Co2NiCu3 (P-3m1, No. 164), Pd at the Co position (Pd(Co)), 25% Pd substitution / DFT-PBE / density of states within about 0.4 eV of the Fermi level 0.829 states/eV per atom / spin polarisation near the Fermi level -56.88 % / net spin moment of the cell 6.363 μB / largest spin moment on one atom 1.716 μB
titanium orthosilicate (I4_1md, No. 109) / vdW-DF2 (remark: doubtful: it includes the strain energy of another functional's geometry) / formation energy -2.89 eV per atom
ordered Ge0.25Si0.75 (R3m, No. 160), (11-20)-oriented surface, 11.6 Å thick hydrogen-passivated film / HSE06@PBE / ionization energy 4.90 eV
C15 CaAl2 (Fd-3m, No. 227), neutral Al-on-Ca antisite defect (Al(Ca)), 24-atom cell, Al-rich growth conditions / revTPSS (remark: doubtful: it includes the strain energy of another functional's geometry) / formation energy 0.75 eV
ordered AgAl0.25In0.75Te2 (C2, No. 5) / DFT-r2SCAN / electron effective mass 0.08 electron masses
Pb2P2S7 (C2) / PW91 (remark: doubtful: it includes the strain energy of another functional's geometry) / formation energy -0.37 eV per atom
GeSnSSe (R3m), (11-20) surface, 6.0 Å film / HSE06@PBE / electron affinity 4.01 eV
L21 TiFe2Sn, (110)-oriented surface, thickness t = 6.3 Å / DFT-PBE (remark: doubtful) / density of states within about 0.2 eV of the Fermi level 1.445 states/eV per atom
ordered Sn0.5Ge0.5 (P3m1, No. 156), Ga at the Sn position (Ga(Sn)) (site 3 of 4), substituted fraction x = 1/16 / DFT-PBEsol / calculated gap between filled and empty levels 0.000 eV
Ge3SSeTe (P3m1, No. 156), (11-20)-oriented surface, thickness t = 4.0 Å / DFT-r2SCAN / surface energy 0.18 J/m²
MnFeB2, (100) surface slab, about 7 Å thick, orientation given in the ordered crystal's axes, with osmium in place of the outermost iron / DFT-PBEsol / magnetic moment 0.76 μB per atom
HfVSe4 (P2/m, No. 10) / DFT-PBEsol / calculated band gap 0.00 eV
SrPd2Ge2 (I4/mmm, No. 139), (100)-oriented surface, thickness t = 6.5 Å / DFT-PBEsol / surface energy 1.03 J/m²
Cd4HgTe3Se2 (Imm2) / PET-OMat-S+D3(BJ) (machine-learned potential) / transverse speed of sound in a polycrystal 1.420 km/s / elastic Debye temperature 149.6 K
MgBe3O4 (Cm), (010) surface, 7.1 Å film / DFT-r2SCAN / electron affinity 1.50 eV
ordered In0.4Ga0.4Al0.2As (Cm, No. 8), (010)-oriented surface, thickness t = 8.2 Å / DFT-PBEsol / surface energy 0.64 J/m²
WC-type vanadium nitride, (11-20)-oriented surface, thickness t = 6.8 Å / DFT-PBEsol / work function 4.14 eV; vs lab value: VN (Fm-3m): work function 3.56 eV
ordered Hf0.5Ti2.5CrN4 (I4/mmm, No. 139) / vdW-DF2 (remark: not the ground state) / magnetic moment 0.29 μB per atom
FeB-type hafnium monosilicide, (100)-oriented surface, thickness t = 6.9 Å / DFT-PBE / mean distance to the nearest neighbour 2.545 Å / distance between the film's outermost nuclei 5.239 Å / shortest distance between two atoms 2.435 Å
Sc2InN3 (P2_1/m, No. 11), (100)-oriented surface, thickness t = 5.5 Å / DFT-PBE / calculated band gap 0.00 eV
tin dioxide (P6_3mc, No. 186), atomically thin sheet, 1L / HSE06@PBE / calculated band gap 4.42 eV; vs lab value: bulk SnO2 (rutile, P42/mnm): band gap 3.5 eV
CsMnSb (P4/nmm), neutral B interstitial, 24-atom cell / PBEsol+U (remark: doubtful: the moment doesn't fit the electron count, so bands are partly filled on this k-mesh) / net spin moment of the cell 0.559 μB / largest spin moment on one atom 4.361 μB
MoSSe (P-6m2, No. 187), neutral interstitial Se (Se(i)), 36-atom supercell, referenced to the pure elements / MACE-MPA-0 (machine-learned potential) (remark: doubtful: it includes the strain energy of another functional's geometry) / formation energy 3.23 eV
delafossite ScCuO2 (R-3m, No. 166), neutral interstitial Cu (Cu(i)), 28-atom supercell, referenced to the pure elements / PET-OMAD-S (machine-learned potential) / formation energy 2.23 eV
MgAg (R-3m, No. 166), (10-10)-oriented surface, thickness t = 6.1 Å / DFT-PBEsol / work function 3.79 eV
RuB2-type osmium diboride / LAK / density of states within about 0.4 eV of the Fermi level 0.194 states/eV per atom
claudetite (As2O3) (P21/c) / PBE+D3(BJ) / lattice constant a 4.543 Å / lattice constant b 12.85 Å / lattice constant c 6.764 Å / density 4.171 g/cm³ / mean distance to the nearest neighbour 1.812 Å / β of the conventional cell 127.1 °; vs lab value: a = 4.546, b = 13.001 Å (X-ray diffraction, on the paper's own axes), density 4020 kg/m³ (monoclinic (claudetite II))
ilmenite sodium antimonate / r2SCAN+D3(BJ) (remark: doubtful: it includes the strain energy of another functional's geometry) / formation energy -1.90 eV per atom
CuSnP2 (I-42d, No. 122), (110)-oriented surface, thickness t = 3.9 Å / DFT-PBE / work function 5.21 eV
In2GaP2As (Imm2) / GLLB-SC / calculated band gap 1.27 eV
Bi2Te2Se (R3m), sheet, 2 layers / PBE+D3(BJ) (remark: doubtful) / ionization energy 5.62 eV
BaPd2PAs (P4/mmm, No. 123), neutral P-site vacancy (V(P)), 30-atom supercell / DFT-PBEsol / mean outward shift of the defect site's first shell of neighbours -0.043 Å / largest shift of a host atom 0.177 Å